## cubic LaAg2Al (Fm-3m)
r²SCAN+SOC results
density of states N(E) averaged over approximately E_F ± 0.2 eV: 0.395 states/eV per atom
mean Fermi speed: 5.843 10⁵ m/s

## tetragonal La2CdCu (P4/mmm), cell parameters taken from La2AgCu
PBEsol results
bulk resistivity × MFP, basal plane: 11.42 10⁻¹⁶ Ω m²
ρλ along the c-axis: 12.91 10⁻¹⁶ Ω m²

## rhombohedral Al5AsSb4 (R3m), -0.8% (0001) biaxial strain
HSE03 results
theoretical VBM–CBM gap: 0.95 eV

## Rb2NbSeI2Br3 (Fmm2)
mBEEF results
volume: 38.3 Å³/atom

## monoclinic Cu2GeS2Te (Cm)
HSE06 results
remark: doubtful
theoretical VBM–CBM gap: 1.21 eV

## NaSnAs (P3m1)
PBEsol results
direction-averaged hole mass m_h (harmonic mean): 0.412 mₑ
G_Hill: 16.38 GPa
E_Hill: 41.39 GPa
elastic stiffness coefficient c11: 70.50 GPa
elastic stiffness coefficient c12: 19.82 GPa

## trigonal InCdGaF6 (P312)
PBEsol results
m_e*: 0.50 mₑ

## trigonal ZrMo3CN3 (P3m1)
PBEsol results
volume: 10.4 Å³/atom

## orthorhombic Zn4SSe3 (Pmmm)
r2SCAN results
volume: 18.1 Å³/atom

## La2PSe (P4/mmm)
r2SCAN results
density of states N(E) averaged over approximately E_F ± 0.2 eV: 0.378 states/eV per atom
mean Fermi speed: 6.826 10⁵ m/s
Drude plasma energy ħω_p averaged over directions: 4.185 eV
unscreened plasma energy in the basal plane: 4.176 eV
intraband plasma frequency ω_p (E ∥ c): 4.202 eV
bulk resistivity × MFP, directional mean: 20.33 10⁻¹⁶ Ω m²

## A-lanthanum oxide, under uniaxial strain of +3% in the [11-20] direction
PBEsol+D3(BJ) results
remark: without LO-TO splitting
maximum zone-center phonon frequency (no LO-TO splitting): 448 1/cm
lab value: unstrained La2O3 (P-3m1): highest zone-centre phonon = 408 cm⁻¹ (single crystal, Raman spectroscopy)

## tetragonal NbPt2Ni (I-4m2)
PBEsol results
bulk resistivity at room temperature: 17.3 micro-ohm cm

## tetragonal FeCo2AlC (P4/mmm), +2% (100) biaxial strain
r2SCAN results
volume: 10.8 Å³/atom

## rhombohedral Cs2AgBr (R3m)
r2SCAN results
volume: 51.6 Å³/atom

## InGa2As3 (I-4m2)
PET-OMAD-S (machine-learned potential) results
volume: 24.5 Å³/atom

## hexagonal BaTiAs2 (P63/mmc)
HSE06 results
B_0: 68 GPa

## monoclinic TaW2Ti (C2/m)
SevenNet-l3i5 (machine-learned potential) results
volume: 16.7 Å³/atom

## rhombohedral SrCa3Ag6In2 (R3m)
PET-MAD-S 1.6 (machine-learned potential) results
G_Hill: 19.45 GPa
E_Hill: 51.43 GPa
elastic stiffness coefficient c11: 80.78 GPa
elastic stiffness coefficient c12: 30.84 GPa
elastic stiffness coefficient c13: 33.68 GPa
elastic stiffness coefficient c33: 74.85 GPa

## hexagonal NbNiCuAl (P63mc), cell parameters taken from ZrNiCuAl
HISS results
theoretical VBM–CBM gap: 0.00 eV

## tetragonal Li2MgZnAs2 (P-4m2)
HSE06 results
volume: 18.5 Å³/atom

## monoclinic TaNbV3 (Cm), under 12 GPa pressure
r2SCAN results
longest Nb bond length in the first coordination shell: 3.183 angstrom
volume change: -5.640 %

## AgCu3Ga2 (P3m1), on the lattice of AgCu3Al2
PBEsol results
phonon contribution to the basal-plane electrical resistivity at room temperature: 7.008 micro-ohm cm
phonon-limited electrical resistivity ρ_c at room temperature: 8.058 micro-ohm cm
λ_e-ph: 0.420
average distance an electron travels between collisions at room temperature: 11.84 nm

## trigonal Cd8S7Se (P3m1)
PBEsol results
remark: without LO-TO splitting
maximum zone-center phonon frequency (no LO-TO splitting): 294 1/cm

## tetragonal SnSi3O8 (P-4)
rigid-ion Morse (force field) results
remark: doubtful
min. optical phonon freq. at Γ (imag. as negative): -58.29 1/cm

## orthorhombic Ti3WPd2 (Cmmm), under 1.5 GPa pressure
HSE12s+SOC results
density of states N(E) averaged over approximately E_F ± 0.2 eV: 0.728 states/eV per atom

## orthorhombic Y2Fe4Si3Ge (Amm2), +1.2% (001) biaxial strain
PBEsol results
min. optical phonon freq. at Γ (imag. as negative): 117.3 1/cm

## monoclinic IrClBr3 (Cc)
HSE06+D3(BJ) results
volume: 25.9 Å³/atom

## cubic TiMnRhGe (F-43m), -1.6% (001) biaxial strain
r2SCAN results
remark: without LO-TO splitting
maximum zone-center phonon frequency (no LO-TO splitting): 284 1/cm

## tetragonal LaCo2BSi (I4mm)
PBEsol results
density of states N(E) averaged over approximately E_F ± 0.4 eV: 0.552 states/eV per atom
maximum zone-centre vibrational frequency of the computational cell: 586.4 1/cm

## kesterite-type CZTSe, -0.5% (100) biaxial strain
B3LYP results
theoretical E_g^dir: 1.055 eV
lab value: unstrained Cu2ZnSnSe4 (tetragonal (kesterite or stannite), I-4): band gap = 0.93 eV (300 K, spectroscopic ellipsometry)

## rhombohedral gallium oxide (R-3)
PBEsol results
volume: 10.2 Å³/atom
lab value: Ga2O3 (C2/m): volume = 10.44 Å³/atom (273 K, diffraction)

## Zr3InN (Pm-3m)
r²SCAN+rVV10 results
enthalpy of formation: -1.01 eV/atom